First-principles data

Formula, Space group, Case, Functional, Remark, Result, measured
HfSnS2Te2, Imma, -, PET-MAD-S 1.6 (machine-learned potential), without LO-TO splitting, ω_max(Γ) 292 cm⁻¹, -
trigonal PbFe2Ba3O9, "P-3m1, trigonal", -, PBEsol+SOC, not the ground state, density of electronic states g(E) within roughly 0.4 eV on either side of the Fermi level 0.257 states/eV per atom; largest single-site spin moment (m_max) 3.094 μB; maximum absolute m_orb over all atomic sites 0.016 μB, -
rhombohedral Ti3La4O12, "R-3, rhombohedral", "-3% (11-20) biaxial strain, out-of-plane dimension fixed", PET-MAD-S 1.6+D3(BJ) (machine-learned potential), -, E_strained − E_unstrained 26.55 meV atom⁻¹; average in-plane stress (tensile positive) -12.72 GPa, -
tetragonal Ag2CaGe2, "I4/mmm, tetragonal", +1.5% isotropic strain within the (001) plane, r2SCAN, -, V/N 21 Å³ per atom, unstrained Ag2CaGe2 (I4/mmm): volume = 20.49 Å³/atom (diffraction)
Cu2NbVO6, R3, -1.5% uniaxial strain along [0001], r2SCAN, -, average lateral strain 0.332 %, -
rhombohedral AsAt3, "R-3, rhombohedral", -, PET-MAD-S 1.6+D3(BJ) (machine-learned potential), -, V/N 42 Å³ per atom, -
rhombohedral ordered Cd0.6Zn0.4Se0.4Te0.6, "R3m, rhombohedral", +6.75% [1-100]/[0001] shear strain, WC, -, directionally averaged hole effective mass (harmonic mean) 0.233 mₑ, -
orthorhombic InTlAu2S4, "P222_1, orthorhombic", -, PBEsol, -, ΔEf -0.2 eV per atom, -